When C28H16S2 (P21/c) at ambient pressure is measured, the volume is 10.14 Å³/atom (113 K, diffraction). C28H16S2 (P21/c) (at 1.5 GPa) was studied in r2SCAN+D3(BJ), where its volume equals 9.1 Å³/atom.
Al2 S1 Se2 (I41md, No. 109) was studied in BLYP, where its hole mass (harmonic mean over directions) equals 0.546 m_e.
Within rMS-RPBEl, Mn2Co3Si (manganese cobalt silicide) (P63/mmc, No. 194) is found to have a density of states within about 0.4 eV of the Fermi level of 0.855 states/eV per atom, a spin polarisation near the Fermi level of -50.78 % and a largest spin moment on one atom of 3.648 μB.
Mg2SnSiN4 (Aem2) was studied in revTPSS (remark: doubtful: it includes the strain energy of another functional's geometry), where its energy relative to the I-42m order equals 17.58 meV/atom.
Sn2Ta2O7 (C2/m) (+1% biaxial strain in the (001) plane) was studied in DFT (PBEsol), where its mean electron mass equals 1.18 m_e.
Ba2Ir2Al7Tl (P2/m) was studied in DFT-LDA (remark: doubtful: it includes the strain energy of another functional's geometry), where its energy of formation equals -0.42 eV/atom.
Within r2SCAN meta-GGA, Ni7PdAl4 (Pm) is found to have a volume of 11.7 Å³/atom.
NiSc2S4 (nickel scandium sulfide) (Fd-3m, No. 227) was studied in PET-OMat-S (machine-learned potential) (remark: not the ground state), where its bulk modulus equals 66 GPa.
Within DFT (PBEsol), Ti3Ga2 intermetallic (P4/mbm, No. 127) is found to have a density of states within about 0.2 eV of the Fermi level of 1.200 states/eV per atom.
Within DFT-LDA, Li5 P1 Se1 (P4/mmm, No. 123) (fixed Li5PS cell) is found to have a calculated band gap of 1.41 eV.
Cr1 Cu1 Ga2 Ir2 Mn2 (P-4m2, No. 115) was studied in DFT-LDA (remark: doubtful), where its net moment equals 0.60 μB/atom.
Within TM, Al1 As1 Cs1 H1 (P3m1, No. 156) ((0001) biaxial strain, ε = +1.6%) is found to have a mean electron mass of 0.20 m_e.
Within DFT (PBEsol), SnPt3Te8 (C2/m) is found to have an energy relative to the P-3m1 order of 11.54 meV/atom.
ScYAl2O6 (scandium yttrium aluminum oxide) (P-3m1, No. 164) was studied in DFT (PBEsol), where its calculated band gap equals 3.86 eV.
Within BEEF-vdW, Sr2CaLaNi8 intermetallic (R3m, No. 160) is found to have a calculated band gap of 0.00 eV.
Within DFT (PBEsol), CaLaMg intermetallic (I4mm, No. 107) is found to have a volume of 32.6 Å³/atom.
In experiments on C6H6BIO2 (P-1), a = 4.913, b = 7.259, c = 11.19 Å (single crystal, 193 K, single-crystal X-ray diffraction, on the paper's own axes). C6H6BIO2 (P-1, No. 2) was studied in HSE06+D3, where its lattice constant a equals 4.867 Å, its lattice constant b equals 7.201 Å, its lattice constant c equals 11.11 Å, its density equals 2.131 g/cm³ and its mean distance to the nearest neighbour equals 1.177 Å.
Within optPBE-vdW, BaIn6Sn2 (P4/mmm) is found to have a volume of 31.3 Å³/atom.
Within PET-OMAD-S (machine-learned potential), Ti2Co3Ir (R-3m) is found to have a volume of 12.7 Å³/atom.
HfFeAl5 intermetallic (P4/mmm, No. 123) ((110) biaxial strain, ε = -3.6%) was studied in MACE-MPA-0 (machine-learned potential), where its energy relative to the unstrained cell equals 38.90 meV/atom and its mean in-plane stress, positive in tension equals -11.28 GPa.
Li7Nb12N24 (lithium niobium nitride) (P-1, No. 2) (fixed Li7Nb12O24 cell) was studied in DFT (PBEsol), where its mean distance to the nearest neighbour equals 1.893 Å and its mean distance from the N site to its first shell of neighbours equals 2.079 Å.
Within HSE06 hybrid DFT, Ag3Cu5 intermetallic (P2/m, No. 10) ((001) biaxial strain, ε = -1.5%) is found to have a calculated band gap of 0.00 eV.
Within CHGNet 0.3.0 (machine-learned potential), Ba5Bi4 intermetallic (Cmce, No. 64) is found to have a volume of 45.2 Å³/atom.
Sc4ZrZn5 intermetallic (P4/mmm, No. 123) was studied in DFT (PBEsol), where its elastic constant C33 equals 119.5 GPa, its elastic constant C44 equals 74.88 GPa, its Poisson's ratio (Hill average) equals 0.280, its longitudinal speed of sound in a polycrystal equals 5.224 km/s, its transverse speed of sound in a polycrystal equals 2.890 km/s and its elastic Debye temperature equals 366.2 K.